Simulation summary

[PBE0] MgZn2S2Se [I-4m2]: theoretical direct band gap = 3.773 eV
[hybrid DFT (HSE06)] ordered Mg0.5Hg0.5S0.25Se0.75 [P3m1], -3% biaxial strain in (10-10), no Poisson relaxation (remark: without LO-TO splitting): highest optical phonon frequency at Γ = 373 cm⁻¹
[HISS] Cd6SSe2Te3 [Pm]: cell volume per atom = 30.8 Å3/atom
[DFT (PBEsol)] RbO2Cl [Cmcm], shear strain of +5.4% between the [001] and [100] directions: elastic strain energy = 0.888 meV per atom, τ_shear = 0.273 GPa
[optB88-vdW] Cu3VS3Te [R3m]: cell volume per atom = 21.4 Å3/atom
[N12-SX] MgPb4S5 [Immm]: theoretical direct band gap = 1.447 eV
[DFT-LDA] YAuTe2 [R-3m]: theoretical band gap = 0.53 eV
[r2SCAN+D3(BJ)-ATM] orthorhombic LaScO3 [Pnma], uniaxially strained by +2.4% along [010], zero transverse strain (remark: without LO-TO splitting): highest optical phonon frequency at Γ = 656 cm⁻¹
[DFT (r2SCAN)] HP3-SiS2: cell volume per atom = 22.3 Å3/atom; vs experimental value: volume 21.34 Å³/atom (diffraction)
[hybrid DFT (HSE06)] Mg2Pb3S3Se2 [R-3m]: E_form = -0.89 eV atom⁻¹
[hybrid DFT (HSE06)] 8H-SiC, 2.5 GPa: theoretical direct band gap = 3.883 eV; vs experimental value: SiC (3C, F-43m) at ambient pressure: smallest direct gap 6.0 eV (298 K)
[hybrid DFT (HSE06)] AgHg2InSe3S [Cm]: cell volume per atom = 27.9 Å3/atom